compound & symmetry & system & theory & remark & result & measured \\
\hline
CaMnAs & P4/nmm, tetragonal & - & r²SCAN+D3(BJ) & doubtful & lowest ω$_{opt}$(Γ) (< 0 if imaginary) 110.2 cm^-1 & - \\
Mg$_{2}$HgZn$_{2}$Te$_{5}$ & R3m, rhombohedral & applied [0001]–[11$\bar{2}$0] shear of +4.5% & HSE06 & - & lowest ω$_{opt}$(Γ) (< 0 if imaginary) 18.31 cm^-1 & - \\
AgCu$_{5}$ & Cmmm, orthorhombic & - & EAM (force field) & - & lowest ω$_{opt}$(Γ) (< 0 if imaginary) 104.5 cm^-1 & - \\
Al$_{2}$S$_{2}$IBr & Cm, monoclinic & applied [010]–[100] shear of +2.4% & HSE06+D3 & - & lowest ω$_{opt}$(Γ) (< 0 if imaginary) 34.23 cm^-1 & - \\
antifluorite Li2Te & Fm-3m & -1.5% biaxial strain in the (001) plane & PBEsol+D3(BJ) & - & lowest ω$_{opt}$(Γ) (< 0 if imaginary) 299.7 cm^-1 & - \\
InAl$_{3}$P$_{2}$Sb$_{2}$ & Cm, monoclinic & - & r2SCAN & - & lowest ω$_{opt}$(Γ) (< 0 if imaginary) 55.80 cm^-1 & - \\
KAlGeO$_{4}$ & I$\bar{4}$, tetragonal & at the lattice parameters of KAlSiO$_{4}$ & r2SCAN & - & lowest ω$_{opt}$(Γ) (< 0 if imaginary) 104.7 cm^-1; relative permittivity ε$_{r}$ (electronic contribution, averaged over directions) 2.458; n$_{avg}$ (long-wavelength limit, mean over directions) 1.568; refractive index difference n$_{e}$ − n$_{o}$ -0.008 & - \\
potassium hydrosulfide (KHS) & P2$_{1}$/m, monoclinic & - & HSE06 & - & lowest ω$_{opt}$(Γ) (< 0 if imaginary) 55.15 cm^-1 & - \\
Hf2Si & I4/mcm & +2.4% biaxial strain in the (001) plane, other dimensions held & HSEsol & - & lowest ω$_{opt}$(Γ) (< 0 if imaginary) 99.15 cm^-1 & - \\
AlP & P42/mnm & -1.5% biaxial strain in the (100) plane & r²SCAN+D3(BJ)-ATM & - & lowest ω$_{opt}$(Γ) (< 0 if imaginary) 49.81 cm^-1; relative permittivity ε$_{r}$ (electronic contribution, averaged over directions) 7.145; n$_{avg}$ (long-wavelength limit, mean over directions) 2.673 & unstrained AlP (cubic, F-43m): electronic permittivity 7.6; unstrained AlP (zincblende, F-43m): refractive index 2.85 (approximate, visible range) \\
defect chalcopyrite CdIn2Te4 & I-4 & at 1 GPa & r2SCAN & - & lowest ω$_{opt}$(Γ) (< 0 if imaginary) 46.36 cm^-1; mean κ$_{lat}$ (T = 300 K) 2.732 W/m·K; κ$_{L}$ perpendicular to c at 300 K 2.601 W/m·K; lattice thermal conductivity in the c direction at 300 K 2.994 W/m·K; direction-averaged lattice contribution to the thermal conductivity at 300 K with every element isotopically pure 2.764 W/m·K & CdIn2Te4 (I-4) at ambient pressure: thermal conductivity 1.2 W/(m K) (300 K) \\
Ba$_{3}$CaTe$_{4}$ & Cmmm, orthorhombic & - & PET-MAD-S 1.6+D3(BJ) (machine-learned potential) & - & lowest ω$_{opt}$(Γ) (< 0 if imaginary) 42.11 cm^-1 & - \\